Simulation summary

HLE17 predicts that monoclinic Ga2Se3S2 in Cm (remark: doubtful) has a mean electron mass of 0.47 m_e.
HSE06 predicts that the (10-11) surface of hcp Ag in P63/mmc (6.6 Å film) has a calculated band gap of 0.00 eV. As measured, bulk Ag (Fm-3m) has a band gap of 0 eV (a metal, no gap).
r²SCAN predicts that a substitutional platinum impurity at the tantalum site in baddeleyite-type TaNO (sublattice concentration 1/8) has a net spin moment of the cell of 1 μB and a largest spin moment on one atom of 0.567 μB.
PET-MAD-S 1.6 (machine-learned potential) predicts that the monoclinic CuAu4Pd3 (010) surface in C2/m (film thickness 8.0 Å) has a surface energy of 1.36 J/m2.
LDA predicts that tetragonal Au3Pt in I4/mmm has a density of states within about 0.2 eV of the Fermi level of 0.254 states/eV per atom.
PBEsol gives the monoclinic TaInBaO5 (110) surface in C2/c (film thickness 11.0 Å) a surface energy of 0.74 J/m2.
HSEsol predicts that the orthorhombic Ga5ZnLa6 (001) surface in Immm (film thickness 7.9 Å) (remark: doubtful: it includes the strain energy of another functional's geometry) has a surface energy of 1.06 J/m2.
GW (G0W0 from r2SCAN) gives Se substituting for O (site 2 of 8) in SiO2 in C2/m (1 in 24) a calculated widest gap near the Fermi level of 7.375 eV and a calculated gap between filled and empty levels of 7.375 eV. In the lab, undoped SiO2 (quartz, P3121) shows a band gap of 9.0 eV (approximate).
HSE06 gives monoclinic Zn2Rh2NbHf7 in Cm (small pair separation) (remark: doubtful: it includes the strain energy of another functional's geometry) an interaction energy of the pair (negative for attraction) of -0.140 eV.
PBEsol predicts that a neutral magnesium-on-indium antisite defect (site 1 of 2) in rhombohedral HfIn2MgO6 in R3 (cell size N_atoms = 40) has a calculated widest gap near the Fermi level of 2.721 eV and a calculated gap between filled and empty levels of 0.000 eV.
HSE06 predicts that the (11-20) surface of Ru5Ni2 in R-3m (5.3 Å film) (remark: doubtful: it includes the strain energy of another functional's geometry) has a surface energy of 2.76 J/m2.
SOGGA11 predicts that a neutral vacant arsenic site (site 2 of 4) in monoclinic In6NPAs4 in Pm (24-atom supercell, elemental reference states) (remark: doubtful: it includes the strain energy of another functional's geometry) has a defect formation energy of 1.46 eV.
rVV10 gives a substitutional arsenic impurity at the selenium site (site 3 of 4) in monoclinic TiHf3Se8 in P2/m (6.25% As doping) a density of states within about 0.4 eV of the Fermi level of 0.245 states/eV per atom.
r²SCAN predicts that a substitutional copper impurity at the gold site in orthorhombic Au2Nb in Cmcm (sublattice concentration 1/24) has a density of states within about 0.4 eV of the Fermi level of 0.546 states/eV per atom.
HSE06+D3 predicts that monoclinic YLiBr4 in P2/m has a calculated band gap of 4.31 eV.
HSE06 predicts that the (101) surface of FeCo2Al3 in P4/mmm (5.4 Å film) has a net moment of 0.83 μB/atom.